First-principles data

Experiment gives unstrained NbO (Pm-3m) a volume of 12.44 Å³/atom (diffraction). According to SevenNet-0 (machine-learned potential), NbO (Pm3̄m) ((110) plane strained biaxially by +3%) has a volume per atom of 13.2 Å^3/atom.
According to PBEsol, PtNiSi (P3m1) (+2.4% strain applied along the [11̄00] axis) has a λ of 0.268 and an electronic MFP λe (T = 300 K) of 10.37 nm.
Experiment gives CdAg (Pm-3m) a band gap of 0 eV (metallic, no gap). At the r2SCAN level, CdAg (I4₁/amd) shows a calculated E_gap of 0.00 eV.
According to PBEsol, HfTaGa (P4/nmm) has a volume per atom of 18.2 Å^3/atom.
At the AM05 level, ScZr₄In (Cmmm) shows a mean density of states in a window of roughly ±0.2 eV centred on EF of 1.190 states/eV per atom.
At the vdW-DF2 level, Ag₂GeTe₂S (Cmc2₁) shows a volume per atom of 31.9 Å^3/atom.
According to MS2, LaCuSn (F4̄3m) has a mean density of states in a window of roughly ±0.2 eV centred on EF of 0.117 states/eV per atom.
According to HSE06, Pb₃Zn₂Te₅ (R3m) has a calculated E_gap of 1.37 eV.
According to SG4, L12 Pd₃Sn (Pm3̄m) (remark: without LO-TO splitting) has a top zone-centre optical mode of 209 cm-1.
According to PBEsol, MgHfN₂ (R3̄m) (pressure: 10 GPa) (remark: without LO-TO splitting) has a top zone-centre optical mode of 679 cm-1.
At the r2SCAN level, InAl₂As₂Bi (P3m1) (remark: without LO-TO splitting) shows a top zone-centre optical mode of 355 cm-1.
At the HSE06 level, D1a WNi₄ shows a calculated E_gap of 0.00 eV.